DFT results

compound  space group  system  method  remark  result  experiment
Ba2PbCaSe3S  P1  -  DFT-HSE06  -  mh* (harmonic average over directions) 0.581 mₑ  -
InSrN  -  (100)-oriented film, slab thickness of about 10 Å, indexed in the ordered cell, In atoms nearest the surface replaced with Ag  rev-vdW-DF2  -  calculated VBM–CBM gap 0.0 eV  -
SiN2  Pa-3  Ru substituting for Si, 25% Ru  DFT-PBEsol  doubtful  total spin moment per cell 0.288 μB; largest local magnetic moment (spin contribution) 0.179 μB  -
rhombohedral AgSrBa2  R3m  (11-20) slab, t_film = 9.0 Å  HISS  doubtful: it includes the strain energy of another functional's geometry  surface energy σ 0.4 J m⁻²  -
orthorhombic AgCaSb  Pnma  (010) slab, t_film = 6.8 Å  HSE12  -  E_vac − E_CBM 3.5 eV  -
LaZnGe  I-4m2  -  DFT-r2SCAN  -  B0 75 GPa  -
CoPt4Ni  P4/mmm  -  DFT-HSE06  -  density of states within about 0.2 eV of the Fermi energy 0.346 states/eV per atom; spin polarisation of the electronic states near the Fermi level -16.44 %; largest local magnetic moment (spin contribution) 2.402 μB  -
trigonal PdCo  P3m1  -  r²SCAN+rVV10  -  density of states within about 0.4 eV of the Fermi energy 0.861 states/eV per atom; spin polarisation of the electronic states near the Fermi level -57.33 %; largest local magnetic moment (spin contribution) 2.080 μB  Co0.5Pd0.5 (alloy, Fm-3m): ordered moment 1.97 μB (for Co, magnetic diffuse neutron scattering)
NbTe5  Cmcm  neutral Te-on-Nb antisite, 36-atom cell  r²SCAN+D3(BJ)  -  density of states within about 0.4 eV of the Fermi energy 0.388 states/eV per atom  -
Mg3Ru2PtSn3  P-62m  (10-10) surface, 12.9 Å film  r²SCAN+SOC  doubtful  density of states within about 0.2 eV of the Fermi energy 0.509 states/eV per atom  -
monoclinic Al3Ga3P5Sb  Cm  substitutional Ge on the Al site (site 1 of 3), 1 of 9 replaced  DFT (LDA)  doubtful: it includes the strain energy of another functional's geometry  ΔE_sub 1.9 eV  -
hexagonal SnCu3  P63/mmc  substitutional Mo on the Sn site, 1 of 6 replaced  PBEsol+DMFT  -  largest screened d-shell local moment in the paramagnetic phase 0.823 μB; largest instantaneous d-shell magnetic moment 2.039 μB  -
tetragonal Pd2Y3  P4/mbm  neutral Y interstitial, supercell size: 30 atoms  DFT-HSE06  doubtful: a label or description may not fit the structure that was computed  density of states within about 0.4 eV of the Fermi energy 0.726 states/eV per atom  -
tetragonal Mn2GeSe4  I-42m  (101) slab, t_film = 10.1 Å  DFT (LDA)  not the ground state  magnetization M 1.4 μB per atom  -
trigonal B3P2As  P3m1  (11-20) slab, t_film = 6.5 Å  DFT-PBEsol  -  calculated smallest direct gap 0.620 eV  -
hexagonal NiY2Si3  P6/mmm  neutral interstitial B atom, 24-atom cell, μi = μi(pure element)  optB88-vdW  doubtful: it includes the strain energy of another functional's geometry  energy of formation 1.3 eV  -
FeSeO4  Pmn21  N substituting for O (site 1 of 3), 6.25% N  DFT-HSE06  not the ground state  calculated gap between the highest occupied and lowest unoccupied levels 1.540 eV; total spin moment per cell 17 μB; largest local magnetic moment (spin contribution) 4.108 μB  -
rhombohedral WNbTa2C3  R3m  -  r²SCAN+SOC  doubtful: it includes the strain energy of another functional's geometry  E_form -0.5 eV per atom  -
tetragonal Pt3MnLa2As4  P-4m2  neutral vacancy on the As sublattice (site 2 of 3), 30-atom cell, μi = μi(pure element)  DFT-HSE06  not the ground state; doubtful: it includes the strain energy of another functional's geometry  energy of formation 0.4 eV  -
tetragonal Au2Nb3  I4/mmm  substitutional La on the Nb site (next to 5 Au and 9 Nb), 1 of 15 replaced  DFT-HSE06  -  density of states within about 0.4 eV of the Fermi energy 0.538 states/eV per atom  -
Zr2Ni4GaSb  P-3m1  neutral Ga vacancy, 32-atom cell  DFT-HSE06  -  density of states within about 0.4 eV of the Fermi energy 0.431 states/eV per atom  -
Ge3P4  P-43m  neutral P vacancy, 28-atom cell, Ge-rich  DFT-HSE06  doubtful: it includes the strain energy of another functional's geometry  energy of formation 2.2 eV  -
monoclinic IrCaO4  C2/c  -  DFT-PBEsol  -  density of states within about 0.4 eV of the Fermi energy 0.577 states/eV per atom; spin polarisation of the electronic states near the Fermi level 40.07 %; largest local magnetic moment (spin contribution) 0.447 μB  -
hexagonal Ga3Pd2RhMg3  P-62m  substitutional Ca on the Mg site, 1 of 9 replaced  DFT-HSE06  -  density of states within about 0.4 eV of the Fermi energy 0.288 states/eV per atom  -
Nb3Al5  P4/mmm  Fe substituting for Al (next to 6 Al and 6 Nb), 1 in 20  DFT-HSE06  -  density of states within about 0.4 eV of the Fermi energy 0.315 states/eV per atom; spin polarisation of the electronic states near the Fermi level -4.50 %; largest local magnetic moment (spin contribution) 3.011 μB  -
MgMnBi2S4Br2  C2/m  (110) surface, 11.1 Å film  HISS  not the ground state  ionisation energy 6.6 eV  -
L21 InPd2Mn  -  -  DFT-PBEsol  -  density of states within about 0.2 eV of the Fermi energy 0.474 states/eV per atom; mean magnitude of the group velocity on the Fermi surface 6.964 10⁵ m/s; spin polarisation of the electronic states near the Fermi level -22.04 %; largest local magnetic moment (spin contribution) 3.955 μB  ordered moment 4.3 μB (cubic, for Mn, 4.2 K)
vacancy-ordered double perovskite rubidium hexabromotitanate(IV)  -  substitutional In on the Ti site, 1 of 4 replaced  DFT-HSE06  doubtful: the moment doesn't fit the electron count, so bands are partly filled on this k-mesh  calculated widest band gap in the vicinity of the Fermi level 2.522 eV; calculated gap between the highest occupied and lowest unoccupied levels 0.000 eV; total spin moment per cell 0.500 μB; largest local magnetic moment (spin contribution) 0.042 μB  -
triclinic SnHg2GeAs3P  P1  -  DFT-r2SCAN  -  E_form 0.0 eV per atom  -
tetragonal Au5Hf3  P4/mmm  neutral Au on the Hf site (10-fold site), 32-atom host supercell, Au-rich regime  PET-OMat-S (machine-learned potential)  -  energy of formation 0.1 eV  -
LiVTiSe4  Cm  -  DFT-PBEsol  -  mean atomic volume 19 Å3/atom  -
tetragonal AgTi2  I4/mmm  substitutional Bi on the Ag site, 1 of 9 replaced  rev-vdW-DF2  -  ΔE_sub 0.4 eV  -